Simulation summary

hybrid DFT (HSE06) gives delta-TaN in Fm-3m a volume per atom of 10.5 A^3/atom. In the lab, TaN (P6/mmm) shows a volume of 11.28 Å³/atom (diffraction).
GFN1-xTB (tight binding) gives zincblende Si0.5Sn0.5 (+1.5% biaxial strain in the (111) plane, other dimensions held) a lowest zone-center optical phonon frequency (negative if imaginary) of 346.0 cm-1.
DFT-PBEsol predicts that In3GaAsSb3 in R3m (+0.8% biaxial strain in the (10-10) plane) has an a of 4.452 Å, a lattice parameter c of 44.16 Å, a crystal density of 5.576 g/cm3, a nearest-neighbor distance averaged over all atoms of 2.697 Å, a shortest As–neighbor distance in the first coordination shell of 2.647 Å and a first-shell As bond distance (max.) of 2.707 Å.
DFT (r2SCAN) predicts that Nb5Ni in #65 (+2% uniaxial strain along [001]) has an a of 4.542 Å, a unit cell dimension b of 13.21 Å, a lattice parameter c of 3.365 Å, a crystal density of 8.606 g/cm3, a nearest-neighbor distance averaged over all atoms of 2.726 Å and a shortest Nb–neighbor distance in the first coordination shell of 2.725 Å.
DFT (LDA) gives BaMn2O8 in #164 a computed smallest direct gap of 1.725 eV.
r²SCAN+rVV10 predicts that MnVSe3 in P21/m (+1.5% biaxial strain in the (001) plane) has a D(E) averaged from about 0.2 eV below to about 0.2 eV above EF of 0.358 states/eV per atom, a max. atomic spin moment ms of 3.828 Bohr magnetons, a strain energy per atom of 2.258 meV per atom and a ⟨σ∥⟩ (tension positive) of 1.163 GPa.
DFT-PBEsol gives Zn3Sb2 in C2/m (-2.4% biaxial strain in the (010) plane) a volume per atom of 23.6 A^3/atom.
DFT-PBEsol predicts that AgGa4AlSe8 in #111 has an E_f of -0.56 eV atom⁻¹.